First-principles data

Crystal & Space group & System & experiment & Theory & Remark & Result \\
\hline
InGaAlSb3 & Amm2 & Zn substituting for Al, 1 in 4 & - & GGA-PBEsol & - & energy of substitution 0.1 eV \\
BiInMg₂ & No. 59 & Cd incorporated on the In sublattice (CdIn), 1 in 8 & - & WC & - & N(E) within ~0.4 eV of EF 0.432 states/eV per atom \\
ordered Mg₀.₇₅Zn₀.₂₅O (100) & No. 129 & 7.5 Å film & - & PBEsol+D3(BJ) & - & VBM depth below vacuum 4.1 eV \\
CuNiSn₂ & No. 164 & - & - & SCAN+rVV10 & doubtful: it includes the strain energy of another functional's geometry & formation energy per atom -0.2 eV per atom \\
Hf₂N₄NbTi & No. 119 & - & - & BEEF-vdW & - & N(E) within ~0.2 eV of EF 0.436 states/eV per atom \\
V4Mo & R-3m & (0001) surface, 4.3 Å film & - & GGA-PBEsol & - & N(E) within ~0.2 eV of EF 1.193 states/eV per atom \\
Ir₃Mn & No. 221 & - & - & GGA-PBEsol & - & N(E) within ~0.2 eV of EF 0.886 states/eV per atom; Fermi-surface average of vF 4.528 10⁵ m/s; spin polarization near EF 44.37 %; largest local spin magnetic moment μ_spin 2.327 μB \\
SrCd2Ge2 & I4/mmm & Ga substituting for Ge, 1 in 10 & - & GGA-PBEsol & - & energy of substitution -0.2 eV \\
AlCu₂Ta (110) & No. 123 & 8.1 Å film & - & r2SCAN+SOC & - & WF 4.4 eV \\
YCoGe & P4/nmm & neutral Co-on-Y antisite, 24-atom cell & - & HISS & - & N(E) within ~0.4 eV of EF 0.223 states/eV per atom; spin polarization near EF -4.47 %; net spin magnetization integrated over the cell 16.17 μB; largest local spin magnetic moment μ_spin 2.027 μB \\
BaBiFMg & No. 129 & S incorporated on the F sublattice (SF), 1 in 8 & - & r2SCAN meta-GGA & - & energy of substitution 4.3 eV \\
LaYPdCu & F-43m & - & - & optPBE-vdW & doubtful: it includes the strain energy of another functional's geometry & formation energy per atom -0.5 eV per atom \\
BiGaO₃ (010) & No. 26 & 5.9 Å film & - & DFT-LDA & - & EA 4.1 eV \\
GaRu₄Ti₅ (110) & No. 123 & 4.3 Å film & - & HSE06 hybrid DFT & - & calculated bandgap energy 0.0 eV \\
ZrMo2VS8 & Pmm2 & Cl substituting for S (next to 2 Mo and 1 V), 1 in 16 & - & optB88-vdW & doubtful: it includes the strain energy of another functional's geometry & energy of substitution -0.4 eV \\
Mg₂₅Mn₂Se₂₇ & No. 160 & far pair & - & HISS & doubtful: it includes the strain energy of another functional's geometry & energy of the pair relative to the two isolated defects -0.001 eV \\
Hf2Ni2Au & P4/mbm & (100) surface, 3.5 Å film & - & DFT-LDA & - & WF 4.3 eV \\
Co₄NiPt (112̄0) & No. 191 & 4.0 Å film & - & PBEsol+DMFT & - & maximum dynamically screened moment of a d shell in the paramagnetic state 1.526 μB; largest instantaneous d-shell magnetic moment 1.859 μB; quasiparticle mass renormalisation 4.254 \\
As₂In₅N₃ (112̄0) & No. 166 & 5.2 Å film & - & r2SCAN+D4 & doubtful: it includes the strain energy of another functional's geometry & surface formation energy 0.9 J m-2 \\
GaGePt₂Sr (100) & No. 129 & 8.6 Å film & - & r2SCAN meta-GGA & - & surface formation energy 0.9 J m-2 \\
BTa₂ & No. 140 & - & band gap = 0 eV (C16 (Al2Cu type), a metal, no gap) & revTPSS & - & calculated bandgap energy 0.0 eV \\
AuCaGa₂Pd & No. 129 & - & - & GGA-PBEsol & - & B0 80 GPa \\
Al₂NiO₄ & No. 227 & Sn incorporated on the Al sublattice (SnAl), 1 in 16 & - & r2SCAN+rVV10 & doubtful: it includes the strain energy of another functional's geometry & energy of substitution 1.2 eV \\
Ca₂O₄Sn & No. 55 & - & a = 5.754, b = 9.702, c = 3.266 Å (diffraction, on the paper's own axes) & HSE06 hybrid DFT & - & lattice parameter a 5.746 Å; b-axis lattice constant 9.757 Å; length of lattice vector c 3.266 Å; calculated density 4.767 g/cm^3; mean nearest-neighbour distance 2.153 Å; mean nearest-neighbor distance dNN(O) 2.083 Å \\
CoNi₄Si₁₀ (100) & No. 87 & 8.5 Å film & - & r2SCAN meta-GGA & - & N(E) within ~0.2 eV of EF 0.311 states/eV per atom \\
AlIn₆P₅Sb₂ & No. 1 & neutral In vacancy (VIn) (site 1 of 6), 28-atom cell, from the pure elements & - & GGA-PBEsol & - & E_f 2.4 eV \\
AgMgPtZr & No. 216 & Hf incorporated on the Zr sublattice (HfZr), 1 in 8 & - & PET-OMat-S (machine-learned potential) & - & energy of substitution 0.1 eV \\
Ti2Co3Ir & Pmn21 & - & - & DFT-LDA & - & calculated bandgap energy 0.0 eV \\
Pd2AuBi & - & (110) film, about 9 Å thick, with Cu for the outermost Au & - & DFT-LDA & - & calculated bandgap energy 0.0 eV \\
Ga₂HfNb₂ (100) & No. 127 & 14.0 Å film & - & HISS & doubtful: it includes the strain energy of another functional's geometry & surface formation energy 2.8 J m-2 \\
Au₂RhSr₈ (010) & No. 12 & 9.6 Å film & - & GGA-PBEsol & - & N(E) within ~0.2 eV of EF 0.590 states/eV per atom \\
Ga₆Ni₅ & No. 12 & neutral O at an interstitial site (Oᵢ), 33-atom cell & - & r2SCAN meta-GGA & - & maximum atomic displacement in the host lattice 0.115 Å \\